PtTa₂S₄Se₂ (No. 12) by r²SCAN+D3(BJ) -> bulk modulus 47 GPa
La₅Ni₂Al (No. 69), Cu_{Ni} defect, 1 in 8 by HSE -> substitution energy 0.09 eV
MgLaRu (No. 189), (101̄0) surface plane, 12.5 Å film by GGA-PBEsol -> density of states within about 0.2 eV of the Fermi level 0.524 states/eV per atom
Cs₂TcF₆ (No. 164), K_{Cs} defect, 16.7% K by r²SCAN+SOC -> density of states within about 0.4 eV of the Fermi level 0.891 states/eV per atom
α-Sr₂VO₄ by GGA-PBEsol -> lattice constant a 3.779 Å, lattice constant c 12.56 Å; vs experiment: a = 3.835, c = 12.565 Å (tetragonal K2NiF4-type, ceramic, powder diffraction)
Li₅AgCu (No. 44) by HSE -> volume 16.3 Å³/atom
VW3Cr4 (P4/mmm), (110) surface, 10.5 Å film by BEEF-vdW -> work function 4.93 eV
CaCrP₂O₇ (No. 2), neutral V_{Ca} defect, 44-atom cell by HSEsol (remark: not the ground state) -> computed widest gap near the Fermi level 1.628 eV, computed gap between filled and empty levels 1.628 eV, net spin moment of the cell 14 μB, largest spin moment on one atom 3.306 μB
Cs₄RuO₄ (No. 87), (001) surface plane, 8.8 Å film by r²SCAN+D3(BJ)-ATM (remark: not the ground state) -> surface energy 0.33 J/m2
WVS₃Te (No. 156), neutral Vac_{V} defect (6-fold site), 36-atom cell, from the pure elements by rVV10 -> formation energy 4.59 eV
PdBiSe (P213), Pt substituting for Pd, 1 in 8 by r²SCAN -> lattice constant a 6.498 Å, mean distance from the doped site to its 6 nearest neighbours 2.691 Å, change in volume per atom 0.042 %
Hf2PtSe4Te2 (Cm), sheet, 2 layers by SCAN -> computed smallest direct gap 0.400 eV
Sc3GaO (P63/mmc) by DFT-LDA -> density of states within about 0.4 eV of the Fermi level 0.806 states/eV per atom
MgNb₂Ir₂ (No. 127), (100) surface plane, 7.6 Å film by HSE (remark: doubtful: it includes the strain energy of another functional's geometry) -> surface energy 2.70 J/m2
Pb₄CdTe₅ (No. 12) by GGA-PBEsol (remark: doubtful: it relaxed to a cell whose proportions differ from the given one's by over 8%) -> lowest optical phonon at the zone centre (negative if imaginary) 32.66 cm⁻¹
Ba2MoO4 (I4/mmm), (001) surface, 13.5 Å film by GGA-PBEsol -> work function 1.04 eV
delafossite silver indium oxide, Sb_{Ag} defect, 1 in 7 by DFT-LDA (remark: doubtful: it includes the strain energy of another functional's geometry) -> substitution energy 0.19 eV
Al8Si (I4/mmm), (101) surface, 3.6 Å film by PET-OMat-S (machine-learned potential) -> surface energy 1.03 J/m2
Ti8C3N2 (C2/m), (110) surface, 5.1 Å film by r²SCAN+D3(BJ)-ATM -> surface energy 2.77 J/m2
Ti₄CoAg (No. 123), (110) surface plane, 8.3 Å film by EAM (force field) -> surface energy 1.42 J/m2
Ti₂PdCu₂Zn₂ (No. 166), (101̄1) surface plane, 3.6 Å film by HISS -> computed band gap 0.00 eV
ordered CaMg₀.₂₅Zn₀.₇₅ (No. 139) by GGA-PBEsol -> formation energy -0.16 eV/atom
Ba₂EuCu₆Al₃ (No. 12) by PET-OMat-S (machine-learned potential) -> transverse speed of sound in a polycrystal 1.969 km/s, elastic Debye temperature 233.5 K
La₂Cl₅At (No. 6), neutral Atᵢ defect, 32-atom cell by r²SCAN+rVV10 -> net spin moment of the cell 1 μB, largest spin moment on one atom 0.482 μB
MnRh₂Al (No. 225), (110) surface plane, 8.4 Å film by DFT-LDA -> work function 4.80 eV
RuPt₅ (No. 123) by PBEsol+DMFT -> computed band gap 0.00 eV
KO (Cmce) by DFT-LDA -> computed band gap 2.14 eV
Ge2SbAsF10 (P1) by rev-vdW-DF2 (remark: doubtful) -> hole mass (harmonic mean over directions) 4.958 m_e
chalcopyrite AgGaSe2 (I-42d) by r²SCAN -> elastic constant C44 21.02 GPa, Poisson's ratio (Hill average) 0.362, longitudinal speed of sound in a polycrystal 3.820 km/s, transverse speed of sound in a polycrystal 1.775 km/s, elastic Debye temperature 203.9 K; vs experiment: C44 21.2 GPa (inelastic neutron scattering), Debye temperature 156 K (chalcopyrite)
UPtSn (No. 189), (101̄0) surface plane, 6.3 Å film by GGA-PBEsol -> density of states within about 0.2 eV of the Fermi level 2.512 states/eV per atom, spin polarisation near the Fermi level 71.93 %, largest spin moment on one atom 2.360 μB
Ir₈Pt (No. 139) by SevenNet-l3i5 (machine-learned potential) -> formation energy 0.01 eV/atom
NbW (No. 65), (010) surface plane, 11.3 Å film by r²SCAN+rVV10 -> density of states within about 0.2 eV of the Fermi level 0.788 states/eV per atom